LiHfF5 [I-4] / r²SCAN / energy of formation: -3.82 eV per atom
ZnGa2P4 [C2] / r²SCAN / volume: 19.7 Å³ per atom
BeF2 [P6/m] / r²SCAN, of the electrons alone, at long wavelengths / birefringence: 0.010 / refractive index: 1.243 [expt.: BeF2 (amorphous): refractive index = 1.275 (at 589 nm)]
TiSb2 [I4/mcm] / phonons alone in PBEsol, at 300 K / mean free path of electrons at 300 K: 16.8 nm
ordered Ga0.5Al0.5Te [R3m] / HSE06 with spin-orbit coupling / Rashba coefficient of the valence edge in HSE06: 0.14 eV Å / overall share of the conduction edge's spins on one axis in HSE06: 50 % / excess of the least direct gap over the band gap with spin-orbit coupling in HSE06: 0.51 eV / overall share of the valence edge's spins on one axis in HSE06: 50 % / valley splitting of the valence edge in HSE06: 0.000 meV
BaCaAu2 [Pmmn] / r²SCAN / net moment: 0.00 μB per atom
Y2Br3 [C2/m] / r²SCAN+rVV10 / density: 4.70 g/cm³ / energy above competing phases: -14 meV/atom / cohesive energy: 4.39 eV/atom
Cs2MgH4 [C2/m] / r²SCAN / energy of formation: -0.31 eV per atom
Na3AuO [Pm-3m] / r²SCAN, averaged at 300 K / mean hole mass: 1.30 mₑ
KBN [P-6] / r²SCAN / net moment: 0.00 μB per atom
KAcS2 [Fd-3m] / HSE06 / theoretical least direct gap: 3.56 eV
Pb4B5P5O24 [R3] / r²SCAN / density: 5.07 g/cm³ / energy above competing phases: 217 meV/atom / cohesive energy: 5.45 eV/atom
Rb2AgRhI6 [Fm-3m] / HSE06 / theoretical least direct gap: 0.62 eV
alpha-P3N5 [C2/c] / HSE06 / theoretical least direct gap: 5.35 eV / density: 2.75 g/cm³ / energy above competing phases: -198 meV/atom [expt.: P3N5 (α): density = 2.77 g/cm³]
Ca2ZnN2 [I4/mmm] / r²SCAN with independent particles and HSE06's gap, where absorption reaches 1 per μm (remark: by direct transitions alone, 0.96 eV above the indirect gap) / photon energy at which absorption reaches 1 per μm: 2.61 eV
Li2OsSi [R-3m] / r²SCAN / net moment: 0.00 μB per atom
MgNiGe [P4/nmm] / r²SCAN+rVV10 / volume: 15.4 Å³ per atom [expt.: MgNiGe (Pnma): volume = 15.25 Å³/atom (293 K, diffraction)]
Ba2AgF7 [C2/m] / r²SCAN+rVV10 / energy of formation: -2.99 eV per atom
NaAs [P2_1/c] / r²SCAN / energy of formation: -0.52 eV per atom [expt.: NaAs (P212121): formation enthalpy = -0.499 eV/atom (single crystal, 298.15 K)]
NaLiBeF4 [R-3], temperature: 300 / Boltzmann equation in r²SCAN / mean width of the phonons, as a share of their frequency, at 300 K by the Boltzmann equation in r2SCAN: 8.2 %
SnRe2O9 [C2/c] / HSE06 / theoretical band gap: 4.39 eV
LaTeBr [Pmmn] / r²SCAN, of the electrons alone / birefringence: 0.508 / refractive index: 2.273
Tl2CoPt3Se6 [P-3m1] / r²SCAN / net moment: 0.00 μB per atom
K2YScO4 [C2/m] / r²SCANh / volume: 14.8 Å³ per atom